## Zr4AuGaN2 (P-6m2)
DFT-PBEsol results
energy of formation: -1.2 eV per atom

## Co2SrGeP (I4mm, no. 107), Zn-on-Ge substitution, 1 in every 5 substituted
r2SCAN+SOC results
density of states within about 0.4 eV of the Fermi level: 0.517 states/eV per atom

## AlTi3Mg2S8 (R-3m, no. 166), Ag-on-Mg substitution, 1 in every 4 substituted
PBEsol+DMFT results
largest lasting moment of a d shell in the paramagnet: 0.651 μB
largest instantaneous moment of a d shell: 1.529 μB

## FeNi3 (P63/mmc, no. 194)
DFT-r2SCAN results
volume: 11 Å³ per atom
observed: FeNi3 (Pm-3m): volume = 11.14 Å³/atom (diffraction)

## Zr2B (R3m, no. 160), neutral Zr vacancy (site 1 of 4), supercell of 24 atoms
DFT-r2SCAN results
density of states within about 0.4 eV of the Fermi level: 0.743 states/eV per atom

## CdHgZn2S4 (Pm), neutral Cd-on-Zn antisite (site 2 of 2), 32-atom cell, from the pure elements
DFT-r2SCAN results
defect formation energy: 0.2 eV

## (100)-oriented ordered In0.4Ga0.6As0.4Sb0.6 surface (Imm2, no. 44), film thickness 8.6 Å
DFT-HSE06 results
computed band gap: 1.0 eV

## SrSiO3 (Pm-3m), Ir substituting for Si, 12.5% Ir
DFT-PBEsol results
net spin moment of the cell: 1 μB
largest spin moment on one atom: 0.419 μB

## LaPd4Ag2 (I4/mmm), Au substituting for Ag, 1 in 8
OFR2 results
remark: doubtful: it includes the strain energy of another functional's geometry
substitution energy: -0.4 eV

## ordered CsK0.5Rb0.5TeSe2 (Cm, no. 8)
DFT-HSE06 results
energy of mixing from Cs2KRbTe6 and Cs2KRbSe6 in the Cm structure: -46.56 meV/atom

## HfY5N6 (C2/m, no. 12)
DFT-r2SCAN results
density of states within about 0.4 eV of the Fermi level: 0.125 states/eV per atom

## ordered GaAs0.8Sb0.2 (I-4m2, no. 119)
SevenNet-0 (machine-learned potential) results
lowest optical phonon at the zone centre (negative if imaginary): 44.82 cm⁻¹